formula, space group, case, experiment, functional, remark, result
hexagonal Zr₃Mn₃Ge₂Si, P6̄2m, -, -, HSE, -, DOS within ~0.2 eV of EF 0.265 states/eV per atom; spin polarisation near the Fermi level 6.41 %; maximum local spin moment 3.615 Bohr magnetons
TlCr5Se8, P-1, "Ti substituting for Cr (site 1 of 3), 1 in 10", -, GGA-PBEsol, -, calculated highest occupied to lowest unoccupied eigenvalue gap 0.000 eV
InAlAsSb, Pmn21, "(100) surface, 6.5 Å film", -, SG4, doubtful: it includes the strain energy of another functional's geometry, surface formation energy 0.5 J/m²
triclinic RbSeS₂, P1, -, -, GGA-PBEsol, -, E_form -0.5 eV atom⁻¹
tetragonal Ni₂Si(100) slab, P4/nmm, 15.3 Å thick, -, GGA-PBEsol, -, DOS within ~0.2 eV of EF 0.307 states/eV per atom
monoclinic YSc₂Ga₃N₆, C2/m, "neutral Ga vacancy (site 1 of 2), 36-atom supercell, elemental reference states", -, LDA, doubtful: it includes the strain energy of another functional's geometry, defect formation energy 5.9 eV
V₅W₄Ru, -, "(101)-oriented slab, approximately 9 Å thick, {510} in cubic notation, with chromium replacing the outermost vanadium", -, GGA-PBEsol, -, DOS within ~0.2 eV of EF 0.920 states/eV per atom; spin polarisation near the Fermi level 11.35 %; maximum local spin moment 2.716 Bohr magnetons
triclinic C₁₆N₈H₄₈BrCl₃, P1, -, -, r²SCAN, -, volume 9 Å^3/atom
orthorhombic PtTe₅(100) slab, Cmmm, 6.2 Å thick, -, HSE, -, WF 5.0 eV
orthorhombic CsSnF₃(010) slab, Pnma, 6.8 Å thick, -, HSE, -, VBM depth below vacuum 5.1 eV
Hf2SnS4Se2, Cm, "sheet, 1 layer", -, HSE06+D3, -, cleavage energy Ecl 0.2 J/m²
cubic Rb₃CrH₆, Fm3̄m, "Cs dopant on a Rb site (12-fold site), site fraction 1/12", -, MS0, -, calculated maximum gap around the Fermi energy 3.283 eV; calculated highest occupied to lowest unoccupied eigenvalue gap 3.283 eV
monoclinic MgBi₂, C2/m, "neutral Bi vacancy (12-fold site), 36-atom supercell", -, rev-vdW-DF2, "doubtful: the cells may differ in a second way, such as a distortion that only some of them made, so their differences needn't come from the stated change", DOS within ~0.4 eV of EF 0.414 states/eV per atom
hexagonal NbMoAlC, P6₃mc, "neutral Al vacancy, 32-atom supercell, elemental reference states", -, HSE, doubtful: it includes the strain energy of another functional's geometry, defect formation energy 2.8 eV
cubic ZrV₄Mo, F4̄3m, "Cr dopant on a vanadium site, site fraction 1/16", -, HISS, -, DOS within ~0.4 eV of EF 0.776 states/eV per atom
monoclinic InAl₄AsPSb₃, Cm, -, -, r²SCAN, -, excess enthalpy over a mechanical mixture of Cm InAl₄As₂Sb₃ and Cm InAl₄P₂Sb₃ 0.410 meV per atom
Ba5SbP2, Fmmm, "neutral P vacancy, 32-atom cell, from the pure elements", -, r²SCAN, -, defect formation energy 3.6 eV
α-MoB₂, P6/mmm, "Al dopant on a B site, site fraction 1/16", -, r²SCAN, -, unit-cell parameter a 3.129 Å; lattice parameter c 3.259 Å; average distance from the impurity site to the 3 nearest atoms 2.009 Å; relative change in volume per atom 5.208 %
HfNb2IrO8, Cmmm, "(100) surface, 10.2 Å film", -, HSE, -, calculated bandgap energy 0.0 eV
monoclinic Si₄CSn₃, Cm, -, -, MACE-MPA-0 (machine-learned potential), -, B0 53 GPa
trigonal Ba₂Sr₇, P3̄1m, "neutral Ba-on-Sr antisite (next to 6 Ba and 6 Sr), 27-atom supercell", -, optPBE-vdW, -, calculated highest occupied to lowest unoccupied eigenvalue gap 0.000 eV
WMn2Si, Fm-3m, "(110) surface, 6.1 Å film", -, r²SCAN, doubtful: it includes the strain energy of another functional's geometry, surface formation energy 2.6 J/m²
CdS, R3m, -, CdS (F-43m): volume = 24.81 Å³/atom (diffraction), Stillinger-Weber (force field), -, volume 25 Å^3/atom
rhombohedral Mg₃Ni₅O₈, R3̄m, "Pt dopant on a Ni site (site 1 of 3), site fraction 1/10", -, GGA-PBEsol, "not the ground state; doubtful: the cells may be in different spin or electronic states, so their differences needn't come from the stated change", substitutional energy 2.8 eV